orthorhombic WTi(010) slab (Cmmm, orthorhombic), film 6.8 angstroms in thickness by DFT-PBEsol => DOS within ~0.2 eV of E_F 1.544 states/eV per atom
WNb2 (P-3m1), neutral H interstitial, under +1% of biaxial strain in the (0001) plane ({111} on the underlying cubic axes), 27-atom cell by DFT-PBE => largest atomic shift in the host crystal 0.073 Å
orthorhombic TaTiC2 (Pmm2, orthorhombic), neutral v_Ti, supercell size: 32 atoms by DFT-PBE => average outward relaxation of the first-neighbor shell around the defect 0.139 Å, largest atomic shift in the host crystal 0.405 Å
orthorhombic WHfO4 (Cmmm, orthorhombic) by MACE-MPA-0 (machine-learned potential) (remark: doubtful: it relaxed to a cell whose proportions differ from the given one's by over 8%) => average volume per atom 12.7 Å³/atom
rhombohedral ordered Mg0.5Zn0.5S (R3m, rhombohedral) by DFT-PBEsol => harmonic average of the effective mass of holes over crystal directions 0.455 m_e
orthorhombic Nb2TaZr2N5 (Imm2, orthorhombic) by DFT (LDA) => DOS within ~0.4 eV of E_F 0.387 states/eV per atom
rhombohedral ordered Cd0.5Zn0.5Se0.5Te0.5(11-20) slab (R3m, rhombohedral), film 4.4 angstroms in thickness by HSE06@PBE => ionisation energy 6.15 eV
GaS (P63mc), sheet, 3 layers by r²SCAN+D3(BJ) => average electron effective mass 0.49 m_e
CdHgTe2 (Cm) by vdW-DF-C09 => average volume per atom 34.0 Å³/atom
rhombohedral AlGaO3 (R32, rhombohedral), neutral v_Al, supercell size: 40 atoms by hybrid DFT (HSE06) => computed largest energy gap near the Fermi level 4.413 eV, computed gap between the highest occupied and lowest unoccupied levels 0.467 eV, net spin magnetic moment per cell 3 Bohr magnetons, maximum site-projected spin moment 0.549 Bohr magnetons; vs expt.: AlGaO3 (alloy, R-3c): band gap = 6.45 eV (film, XPS energy-loss onset)
rhombohedral BiSb (R3m, rhombohedral), neutral Sb_Bi, supercell size: 32 atoms, chemical potential limit: Bi-rich by DFT-PBE (remark: doubtful: it includes the strain energy of another functional's geometry) => E_form -0.08 eV
trigonal Zn2MgS3(11-20) slab (P3m1, trigonal), film 3.9 angstroms in thickness by DFT-PBEsol => mean nearest-neighbour distance 2.252 Å, geometric slab thickness excluding atomic radii 2.487 Å, shortest nearest-neighbor distance 2.213 Å
orthorhombic IrVWHfO8 (Pmmm, orthorhombic) by MACE-MPA-0 (machine-learned potential) => bulk modulus B_0 195 GPa
tetragonal NiCoFe(100) slab (I4mm, tetragonal), film 6.1 angstroms in thickness by PET-OMat-S (machine-learned potential) => surface energy γ 2.42 J/m^2
tetragonal SrHBr (P4/nmm, tetragonal) by PW91 (remark: doubtful: it includes the strain energy of another functional's geometry) => formation energy per atom -1.47 eV per atom
alpha′-InAg3(111) slab, film 9.6 angstroms in thickness by PBEsol+SOC => WF 4.55 eV
cubic TiSnBa2O6 (Fm-3m, cubic), neutral Ti_Ba, supercell size: 30 atoms by PBE+U (remark: doubtful) => computed largest energy gap near the Fermi level 1.169 eV
orthorhombic ordered Nb0.5Ta0.5TiSi2 (Pmmm, orthorhombic), neutral v_Ta, 32-atom cell, μ_i = μ_i(pure element) by DFT (r2SCAN) => E_form 1.90 eV
NbWS2Se2 (P3m1) by optB88-vdW => DOS within ~0.4 eV of E_F 0.389 states/eV per atom
trigonal ordered KPbP0.5Sb0.5 (P3m1, trigonal), Si_P, on 1 of 4 sublattice sites by PBEsol+D3(BJ) (remark: doubtful) => net spin magnetic moment per cell 0.111 Bohr magnetons, maximum site-projected spin moment 0.071 Bohr magnetons
TiNbGe4 (Amm2), (010) surface, 5.6 Å film by DFT (r2SCAN) (remark: doubtful: it includes the strain energy of another functional's geometry) => surface energy γ 1.60 J/m^2
tetragonal AgPtMg2(110) slab (P4/mmm, tetragonal), film 6.6 angstroms in thickness by DFT-PBEsol => WF 4.10 eV
orthorhombic RuSeTe(100) slab (Pmn2_1, orthorhombic), film 9.8 angstroms in thickness by DFT (LDA) => computed energy gap 0.00 eV
Ti2CN (P4/mmm) by DFT (LDA) => DOS within ~0.4 eV of E_F 0.303 states/eV per atom